We ran r2SCAN meta-GGA on the (100) C38-type MnAlGe surface (t_film = 7.7 Å) and found that its net spin moment is 1.0 μB/atom.
We ran DFT-LDA on a (001) film of Fe3Ni2 (about 13 Å thick ({100} on the underlying tetragonal axes), with Pd for the outermost Ni) and found that its net spin moment is 1.7 μB/atom.
When a (110) film of HfNiSi (about 10 Å thick (on the ordered crystal's own axes), with V for the outermost Hf) is calculated with RPBE, the net spin moment is 0.1 μB/atom.
We ran DFT (PBEsol) on the (010) Co2Ge surface (space group Pnma) (t_film = 5.7 Å) and found that its net spin moment is 0.7 μB/atom.
When Nb2WVO8 (space group Cmm2) is calculated with DFT (PBEsol) (remark: not the ground state), the net spin moment is 0.2 μB/atom.
We ran DFT (PBE) on CoAl (space group Pmmn) and found that its net spin moment is 0.1 μB/atom.
When the (001) surface of beta-FeB (space group Pnma) (6.0 Å film) is calculated with DFT (PBE), the net spin moment is 0.9 μB/atom.
When the (110) RuCo3Ni2 surface (space group Pmmm) (t_film = 8.1 Å) is calculated with DFT-LDA, the net spin moment is 0.9 μB/atom.
We ran r2SCAN+D3(BJ) on the (100) Li2VAlO4 surface (space group Pmmn) (t_film = 6.0 Å) and found that its net spin moment is 0.2 μB/atom.
We ran DFT (PBE) on the (10-10) C14 Laves phase TaCo2 surface (t_film = 12.4 Å) and found that its net spin moment is 0.2 μB/atom.
We ran DFT (PBEsol) on Co2TiSnO6 (space group R3) and found that its net spin moment is 0.6 μB/atom.
We ran DFT (PBEsol) on TmZn (space group Pm-3m) and found that its net spin moment is 0.7 μB/atom.
When PdNi (space group C2/m) is calculated with DFT (PBE), the net spin moment is 0.5 μB/atom.
When AgPdMn2As2 (space group P-4m2) is calculated with DFT (PBEsol) (remark: not the ground state), the net spin moment is 1.3 μB/atom.
We ran DFT (PBE) on the (101) ThCr2Si2-type LaCo2P2 surface (t_film = 3.5 Å) and found that its net spin moment is 0.2 μB/atom.
When O1-CoO2 is calculated with PBE+D3(BJ), the net spin moment is 0.3 μB/atom.
When Pr (space group P63/mmc) is calculated with r2SCAN+rVV10, the net spin moment is 3.1 μB/atom.
When CoFe (space group R-3m) is calculated with DFT (PBE), the net spin moment is 2.1 μB/atom. Experiment gives Fe0.5Co0.5 (Pm-3m) a saturation moment per atom of 2.42 μB (magnetization).
When CaIrO3 (space group Cmcm) is calculated with DFT (PBE), the net spin moment is 0.1 μB/atom. In the lab, it shows a saturation moment per atom of 0.008 μB (polycrystal, 5 K, SQUID magnetometry).
We ran HSE06 hybrid DFT on a free-standing 2D crystal of PbMnCl2I2 (space group P2/m) (1L nanosheet) and found that its net spin moment is 0.8 μB/atom.
We ran DFT (PBEsol) on CdCoO2 (space group R-3m) and found that its net spin moment is 0.8 μB/atom.
We ran DFT-LDA on a thin film exposing the (110) face of Fe (thickness ≈ 14 Å, Ni substituted for the outermost Fe) and found that its net spin moment is 1.7 μB/atom.
We ran LDA+U on the (010) GdYGe2 surface (space group Amm2) (t_film = 4.3 Å) and found that its net spin moment is 2.0 μB/atom.
We ran r2SCAN meta-GGA on the (010) TiRuO4 surface (space group Cmmm) (t_film = 10.0 Å) and found that its net spin moment is 0.3 μB/atom.
When the (110) NiAg surface (space group Pm-3m) (t_film = 12.7 Å) is calculated with DFT (PBEsol), the net spin moment is 0.2 μB/atom.
We ran r2SCAN+rVV10 on the (110) surface of NaFeF3 (space group Cmcm) (9.0 Å film) and found that its net spin moment is 0.8 μB/atom.
We ran DFT (PBE) on PrRu3C2 (space group P6/mmm) and found that its net spin moment is 0.3 μB/atom.
We ran r2SCAN meta-GGA on Fe2O3 (space group R-3c) and found that its net spin moment is 1.3 μB/atom. Measurements on Fe2O3 (γ (maghemite)) find a saturation moment per atom of 0.478 μB (0 K).
When AlFeCoNi (space group I4/mmm) is calculated with revPBE, the net spin moment is 1.1 μB/atom.
When ilmenite-type NiTiO3 is calculated with AM05+U, the net spin moment is 0.4 μB/atom. Measurements on it find a saturation moment per atom of 0.446 μB (in a saturating field, 1.5 K, pulsed-field magnetisation).
When FeCoNi2 (space group Cm) is calculated with WC, the net spin moment is 1.3 μB/atom.
When the (100) surface of ZrTiCoSi2 (space group I-4m2) (5.7 Å film) is calculated with DFT (PBE), the net spin moment is 0.2 μB/atom.